DFT results

nickel(II) niobate (space group P4₂/mnm, No. 136) | N12 (remark: doubtful: it includes the strain energy of another functional's geometry) | configurational energy (Cmmm ordering taken as zero): -34.04 meV/atom
Hf2FeN (space group R3m) | r2SCAN | volume: 14.5 Å3/atom
Li2UO4 (space group Cmmm) | r2SCAN+D3(BJ) | volume: 12.4 Å3/atom; vs lab value: Li2UO4 (Pnma): volume 11.73 Å³/atom (diffraction)
TiMoSnS₆ (space group R3, No. 146) | r2SCAN+rVV10 | volume: 20.7 Å3/atom
SrLa₂Te₂F₄ (space group I4/mmm, No. 139), +2% uniaxial strain along [001], other dimensions held | PBEsol+D3 | calculated band gap: 0.85 eV
InFeGaF₆ (space group C2, No. 5), spins 90° spiral | r2SCAN | maximum site-projected spin moment: 3.465 μ_B | total energy with respect to the ferromagnetically initialised state: -0.04 meV per Fe atom
titanium(IV) selenide (space group P6₃/mmc, No. 194) | HSE06+D3(BJ) (remark: doubtful: it includes the strain energy of another functional's geometry) | E_f: -1.14 eV per atom
HfSn₄S₈Se₂ (space group C2/m, No. 12), -1.5% biaxial strain in the (001) plane | rev-vdW-DF2 | volume: 23.3 Å3/atom